r2SCAN meta-GGA gives the (0 0 1) face of orthorhombic IrPtB$_{2}$ (space group Pmma, No. 51) a WF of 5.0 eV. r2SCAN meta-GGA gives monoclinic calcium iridate (space group P2$_{1}$/m, No. 11) (remark: with most of the surface rearranged) a weighted surface energy of the Wulff shape of 1.43 J m-2, a largest {hkl} Wulff area fraction of 14 %, an equilibrium crystal shape (ECS) flatness of 1.15, an elongation of the Wulff polyhedron of 1.01, an equilibrium morphology sphericity of 0.95 and a formation energy of a 5 nm nanoparticle of -1.726 eV/atom. r2SCAN meta-GGA gives orthorhombic HfB$_{2}$O$_{5}$ (space group Pbcn, No. 60) a bulk modulus B of 83 GPa. Experiment gives HfB2O5 (P21/c) a bulk modulus of 223 GPa (single crystal, synchrotron single-crystal X-ray diffraction in a diamond anvil cell). r2SCAN meta-GGA gives tetragonal lanthanum orthoarsenate (space group I4$_{1}$/amd, No. 141) a calculated band gap E$_{g}$ of 4.8 eV. r2SCAN+rVV10 gives triclinic ReSb$_{5}$O$_{12}$(SO$_{4}$)$_{4}$ (space group P1, No. 1) a calculated band gap E$_{g}$ of 1.9 eV. r2SCAN+rVV10 gives Ba7Bi3 (space group I4/mmm) a heat of formation of -0.8 eV/atom. r2SCAN+rVV10 gives the (010) surface of Hg5Cd12SnSe6S12 (space group Cm) (remark: perhaps lowered by a distortion) a γ$_{surf}$ of 0.4 J m-2. r2SCAN meta-GGA gives tetragonal Hg$_{2}$SiSe$_{4}$ (space group I$\bar{4}$, No. 82) a theoretical density of 6.65 g/cc, an energy relative to competing phases of -2 meV/atom and a cohesive energy of 2.62 eV/atom. r2SCAN meta-GGA gives the (211) surface of Ba12Zn12ZrSnS28 (space group I4/m) a γ$_{surf}$ of 0.5 J m-2. r2SCAN, with faces that a learned potential relaxed and DFT didn't predicts that tetragonal dipotassium disilicate (space group I4/m, No. 87) has a formation energy of a 5 nm nanoparticle from MLIP-relaxed slabs (no DFT relaxation) of -2.638 eV/atom. HSE06 hybrid DFT gives trigonal germanium disulphide (space group P$\bar{3}$m1, No. 164) a calculated minimum direct band gap of 2.02 eV and a calculated band gap with SOC of 1.48 eV. When GeS2 (phase not stated) is measured, the band gap is 3.4 eV. r2SCAN+rVV10 gives LuAg3Sb2S6 (space group R3) a shear modulus of elasticity of 10 GPa and a tensile modulus of 27 GPa. r2SCAN meta-GGA gives rhombohedral TlCrGeSeS$_{3}$ (space group R$\bar{3}$, No. 148) a volume of 27 Å³ per atom. r2SCAN meta-GGA predicts that tetragonal RbMn$_{6}$Ge$_{2}$ (space group P4/mmm, No. 123) has a shear modulus of elasticity of 27 GPa and a tensile modulus of 62 GPa. r2SCAN+rVV10 gives triclinic In$_{7}$GeCAs$_{7}$S$_{32}$ (space group P1, No. 1) (spin-restricted) a theoretical density of 3.43 g/cc and a cohesive energy of 3.38 eV/atom. r2SCAN meta-GGA predicts that tetragonal Si$_{16}$BC$_{14}$N (space group I$\bar{4}$2m, No. 121) has a volume of 10 Å³ per atom. r2SCAN+rVV10 gives trigonal Ag$_{10}$Te (space group P$\bar{3}$, No. 147) a heat of formation of 0.0 eV/atom. r2SCAN meta-GGA predicts that tetragonal ZrNiP$_{2}$ (space group P4/nmm, No. 129) has a heat of formation of -1.0 eV/atom. r2SCAN meta-GGA gives rhombohedral CaHf$_{6}$C$_{5}$Bi$_{2}$ (space group R$\bar{3}$m, No. 166) a heat of formation of -0.8 eV/atom. r2SCAN+rVV10 predicts that monoclinic Ba$_{2}$AuI$_{3}$ (space group P2$_{1}$/m, No. 11) has a shear modulus of elasticity of 12 GPa and a tensile modulus of 31 GPa. r2SCAN meta-GGA predicts that the (01$\bar{1}$5) face of rhombohedral SrCa$_{3}$Zr$_{16}$C$_{12}$N$_{8}$ (space group R$\bar{3}$m, No. 166) (remark: on the Ca2Zr8C6N3 side of (01−15), with the saddle 0.34 eV below the gas) has a ΔE‡_diss from NH$_{3}$(g) (r²SCAN) of 0.00 eV. r2SCAN meta-GGA predicts that orthorhombic In$_{4}$Ga$_{2}$O$_{9}$ (space group Cmcm, No. 63) has a bulk modulus B of 186 GPa. r2SCAN+rVV10 predicts that tetragonal HgCdBe$_{2}$Te$_{4}$ (space group I$\bar{4}$, No. 82) has a hydrogenic acceptor binding energy of 38.2 meV, an effective acceptor Bohr radius a$_{A}$ of 15.6 Å and a static relative permittivity ε$_{r}$ screening a point charge of 12.1. r2SCAN meta-GGA gives the (1 1 0) face of triclinic PdTi$_{7}$Si$_{16}$O$_{48}$ (space group P1, No. 1) a γ$_{surf}$ of 0.7 J m-2.